DFT results

formula	symmetry	method	remark	result	measured
Pb2TmSbO6	R-3	r²SCAN	-	field gradient Vzz (O) 6.05 ×10²¹ V/m²; field gradient's asymmetry (O) 0.19; quadrupole coupling size (O) 3.74 MHz; highest NQR line (O) 1.12 MHz	-
RbEuBi	P4/nmm	r²SCAN+rVV10	-	nearest neighbours (Eu–Bi) 3.32 Å; nearest neighbours (Rb–Bi) 3.71 Å	-
Sr3MgGa	Cmcm	r²SCAN	-	mean interband ε2 from 800 to 2500 nm 36	-
Na3Pu3VS8	R-3m	r²SCAN	-	spin polarisation of current 100 %	-
FePd5Au6	Immm	r²SCAN	-	site moments (Fe) 3.58 μB	-
CuAuGa2S4	I-4	r²SCAN	-	electrons per atom (filled shells, Cu 3d) 9.8; band centre from the valence band top (filled shells, Cu 3d) -1.63 eV; electrons per atom (filled shells, Au 5d) 9.7; band centre from the valence band top (filled shells, Au 5d) -3.30 eV; electrons per atom (filled shells, Ga 4s) 1.0; band centre from the valence band top (filled shells, Ga 4s) -8.56 eV	-
Rb3Nd2PmS6	C2/m	HSE06	4f levels left out	calculated least direct gap 3.43 eV	-
ordered K0.5Li0.5FeP	P4mm	r²SCAN	-	largest spin moment within a sphere 2.57 μB; best other order less best altermagnet -167 meV per magnetic atom	-
La2Pd4CuAs3	P-4m2	r²SCAN	-	interband ε2 (0.5 eV) 55; interband ε2 (0.75 eV) 37; interband ε2 (1 eV) 19; interband ε2 (1.25 eV) 15; interband ε2 (1.5 eV) 19; interband ε2 (2 eV) 12	-
Ce4O4S3	Pbam	r²SCAN	-	electrons per atom (filled shells, Ce 5d) 1.4; band centre from the Fermi level (filled shells, Ce 5d) -4.19 eV; electrons per atom (filled shells, Ce 4f) 1.0; band centre from the Fermi level (filled shells, Ce 4f) -1.52 eV; electrons per atom (filled shells, O 2p) 4.6; band centre from the Fermi level (filled shells, O 2p) -4.13 eV	-
Zr2MoGa	P4/mmm	r²SCAN	-	interband ε2 (3 eV) 28; interband ε2 (5 eV) 9.2	-
La8Sb3PTe4	R-3m	r²SCAN+rVV10	-	reflectance (450 nm) 32 %; reflectance (550 nm) 30 %; reflectance (633 nm) 27 %; reflectance (650 nm) 27 %	-
Rb5IO6	C2/m	r²SCAN	-	calculated band gap 2.16 eV	-
K2IrCl4F2	C2/m	r²SCAN	-	volume 23.3 Å³/atom	-
Ti2Ni3Zn2	R-3m	r²SCAN	-	site moments (Ti) 0.12 μB	-
Li3CuFe2O6	C2/m	r²SCAN+U	-	volume 9.0 Å³/atom	-
NaH3	C2/m	r²SCAN+rVV10	-	hole mass (at 4° from a) 1.0 m_e; hole mass (along b) 1.1 m_e; hole mass (at 4° from the normal to the ab plane) 31 m_e	-
TaPdPt6	P4/mmm	r²SCAN	-	electrons per atom (filled shells, Ta 5d) 3.7; band centre from the Fermi level (filled shells, Ta 5d) -3.92 eV; electrons per atom (filled shells, Pd 4d) 9.3; band centre from the Fermi level (filled shells, Pd 4d) -2.47 eV; electrons per atom (filled shells, Pt 5d) 8.9; band centre from the Fermi level (filled shells, Pt 5d) -3.60 eV	-
ScNiZn4	Pmma	r²SCAN	-	bulk modulus 102 GPa	-
BaSrCdSbP	Cmc2_1	r²SCAN+rVV10	-	electron mass (along c) 0.20 m_e; electron mass (along a) 0.26 m_e; electron mass (along b) 0.26 m_e	-
BaCa6Mg	R-3m	r²SCAN	metallic, and in good metals electrons carry most of the heat	bulk over shear modulus 2.53; longitudinal sound speed 3.50 km/s; transverse sound speed 1.78 km/s; mean sound speed 2.00 km/s; Debye temperature 171 K; minimum lattice thermal conductivity 0.32 W/(m K)	-
Tl2U3TaO12	P-1	r²SCAN+U	-	electron density of states mass 15 m_e; effective density of conduction states at 300 K 1.5e+21 per cm³; distance to the next conduction band of its spin 0.02 eV; distance to the conduction bottom of the other spin 0.01 eV; hole density of states mass 18 m_e; effective density of valence states at 300 K 2e+21 per cm³	-
BaSr3Ir	Cmcm	r²SCAN+rVV10	-	permittivity at 633 nm (ε1) -1.9; permittivity at 633 nm (ε2) 9.2	-
LaInSn2Cl8	P-1	r²SCAN+rVV10	-	calculated band gap 2.98 eV	-
YZrZn10	Pmmm	r²SCAN	-	nearest neighbours (Zn–Zn) 2.50 Å; nearest neighbours (Zr–Zn) 2.92 Å; nearest neighbours (Y–Zn) 3.04 Å	-
RbCaAlTe3	Cmcm	r²SCAN with spin–orbit coupling	-	r2SCAN gap with the coupling 1.51 eV	-
Rb2CuPdF6	I4/mmm	r²SCAN	-	electron density of states mass 4.4 m_e; effective density of conduction states at 300 K 2.3e+20 per cm³; distance to the next conduction band of its spin 0.15 eV; hole mass 1.5 m_e; hole density of states mass 2.7 m_e; effective density of valence states at 300 K 1.1e+20 per cm³	-
Fe3Ge	I4/mmm	r²SCAN	-	volume 12.2 Å³/atom	Fe3Ge (P63/mmc): volume 12.21 Å³/atom (diffraction)
CaY2Rh2	P4/mbm	r²SCAN	-	interband ε2 (3 eV) 13; interband ε2 (5 eV) 5.8	-
Ca2CeO4	Pbam	r²SCAN shifted to the HSE06 gap	-	refractive index at long wavelengths 1.96; electronic permittivity 3.83; refractive index at 589 nm 2.00; birefringence at long wavelengths 0.044; birefringence at 589 nm 0.052; Abbe number 29	-
TaNiTe2	P2_1/c	r²SCAN+rVV10	-	nearest neighbours (Ni–Ni) 2.48 Å; nearest neighbours (Ni–Te) 2.54 Å; nearest neighbours (Ni–Ta) 2.64 Å	-
MnVS4	P2/m	r²SCAN+rVV10	-	electrons per atom (filled shells, Mn 3d) 5.3; band centre from the Fermi level (filled shells, Mn 3d) -3.59 eV; electrons per atom (filled shells, V 3d) 3.7; band centre from the Fermi level (filled shells, V 3d) -2.58 eV; electrons per atom (filled shells, S 3p) 4.5; band centre from the Fermi level (filled shells, S 3p) -3.23 eV	-